First-principles data

Compound & Space group & Case & experiment & Method & Remark & Formation energy [eV per atom] \\
\hline
In$_2$GaAlN$_4$ & P1, triclinic & P1 configuration, 56% heteroatomic pairs & - & PET-OMat-S+D3(BJ) (machine-learned potential) & - & -0.47 \\
Pd$_2$CoNi & P-6m2, hexagonal & - & - & SevenNet-0 (machine-learned potential) & - & 0.09 \\
Ti2Sn & P63/mmc & - & - & LDA & doubtful: it includes the strain energy of another functional's geometry & -0.42 \\
HfSnS$_4$ & P-4m2, tetragonal & - & - & r²SCAN & doubtful: it includes the strain energy of another functional's geometry & -0.89 \\
RbCl3 & I4/mmm & - & - & PET-MAD-S 1.6 (machine-learned potential) & doubtful: it relaxed to a cell whose proportions differ from the given one's by over 8% & -0.76 \\
Ru2IrNi & P3m1 & - & - & GGA-PBE & - & 0.02 \\
TlS & I4/mcm, tetragonal & - & - & PET-OMAD-S (machine-learned potential) & - & -0.13 \\
SiO$_2$ & P6$_3$22, hexagonal & - & SiO2 (phase not stated): formation enthalpy = -911 kJ/mol & PBE+D3(BJ) & doubtful: it includes the strain energy of another functional's geometry & -2.81 \\
Ru$_3$Co$_5$ & Pmm2, orthorhombic & - & - & GGA-PBE & - & 0.10 \\
MoReSe$_3$Te & P3m1, trigonal & - & - & LDA & doubtful: it includes the strain energy of another functional's geometry & -0.29 \\
HgGa$_2$S$_4$ & Ama2, orthorhombic & - & - & PET-MAD-S 1.6+D3(BJ) (machine-learned potential) & - & -0.71 \\
W$_2$MoO$_9$ & P4/mmm, tetragonal & - & - & SCAN & doubtful: it includes the strain energy of another functional's geometry & -2.18 \\
InB$_2$N$_3$ & Fmm2, orthorhombic & - & - & r2SCAN+rVV10 & - & -0.68 \\
In$_2$GeSiO$_7$ & Cm, monoclinic & - & - & GGA-PBE & doubtful: it includes the strain energy of another functional's geometry & -1.88 \\
Ge$_4$TeS$_3$Se$_4$ & P3m1, trigonal & - & - & LDA & doubtful: it includes the strain energy of another functional's geometry & -0.19 \\
In$_2$AlGaN$_3$As & Amm2, orthorhombic & - & - & GGA-PBEsol & - & -0.14 \\
AgCuCoSn & Pmm2, orthorhombic & - & - & PET-OMat-S (machine-learned potential) & - & 0.10 \\
ZrTi$_2$V$_2$N$_5$ & Immm, orthorhombic & - & - & SevenNet-l3i5 (machine-learned potential) & - & -1.41 \\
ordered Ga$_{0.75}$In$_{0.25}$Bi & Cm, monoclinic & - & - & revPBE+D3(BJ) & doubtful: it includes the strain energy of another functional's geometry & 0.12 \\
La$_2$LuTaO$_7$ & Cmmm, orthorhombic & - & - & r²SCAN & doubtful: it includes the strain energy of another functional's geometry & -3.61 \\
In4B2P3Sb3 & P3m1 & - & - & GGA-PBEsol & - & 0.13 \\
PbCaZr2O6 & P4/mmm & - & - & LDA & - & -3.08 \\
TlSe-type In$_{0.5}$Ga$_{0.5}$Se & I4/mcm, tetragonal & - & - & rev-vdW-DF2 & - & -0.50 \\
zinc-blende AlSb & - & - & formation enthalpy = -0.261 eV per atom & GGA-PBE & - & -0.19 \\